Computed values

Measurements on Ti3Ir (Pm-3n) find a Debye temperature of 238 K (calorimetric, specific heat). A15 Ti3Ir (space group Pm-3n) was studied in revTPSS, where its longitudinal velocity of sound equals 4.70 km s⁻¹, its transverse speed of sound equals 1.30 km s⁻¹ and its Debye temperature equals 178 K.
Experiment gives Ba4Au3Ge20 (Pm-3n) a Debye temperature of 251 K (type-I clathrate, diffraction, powder XRD ADPs). Ba4Au3Ge20 (space group Pm-3n) was studied in revPBE+D3, where its longitudinal velocity of sound equals 3.77 km s⁻¹, its transverse speed of sound equals 1.93 km s⁻¹ and its Debye temperature equals 224 K.
In the lab, FeSb2S4 (Pnma) shows a Debye temperature of 247 K (orthorhombic berthierite, ceramic, calorimetric, heat capacity below 6 K). berthierite (FeSb2S4) (space group Pnma) was studied in BLYP (remark: it relaxed far from the starting structure), where its longitudinal velocity of sound equals 2.27 km s⁻¹, its transverse speed of sound equals 1.40 km s⁻¹ and its Debye temperature equals 121 K.
Experimentally, Y2O3 (Ia-3) has a longitudinal speed of sound of 6.66 km/s (cubic, polycrystal, 298 K, resonance), a transverse speed of sound of 3.609 km/s (cubic, polycrystal, 298 K, resonance) and a Debye temperature of 460 K (bixbyite). Within vdW-DF3-opt2, cubic Y2O3 (space group Ia-3) is found to have a longitudinal velocity of sound of 6.79 km s⁻¹, a transverse speed of sound of 3.59 km s⁻¹ and a Debye temperature of 485 K.
When PrNi5 (P6/mmm) is measured, the Debye temperature is 230 K (hexagonal). PrNi₅ (space group P6/mmm) was studied in rVV10, where its longitudinal velocity of sound equals 5.18 km s⁻¹, its transverse speed of sound equals 2.72 km s⁻¹ and its Debye temperature equals 371 K.
Within r²SCAN, C15 HfZn₂ (space group Fd3̄m) is found to have a longitudinal velocity of sound of 4.62 km s⁻¹.
Measurements on Os (P63/mmc) find a longitudinal speed of sound of 5750 m/s (polycrystal, 293 K), a transverse speed of sound of 3340 m/s (hcp) and a Debye temperature of 500 K (hexagonal). Os (space group P6₃/mmc) was studied in vdW-DF-cx, where its longitudinal velocity of sound equals 5.95 km s⁻¹, its transverse speed of sound equals 3.51 km s⁻¹ and its Debye temperature equals 480 K.
As measured, NbB (Cmcm) has a Debye temperature of 566 K (calorimetric, traces of Nb3B2, low-temperature specific heat). CrB-type NbB (space group Cmcm) was studied in optB86b-vdW, where its longitudinal velocity of sound equals 8.45 km s⁻¹, its transverse speed of sound equals 5.18 km s⁻¹ and its Debye temperature equals 755 K.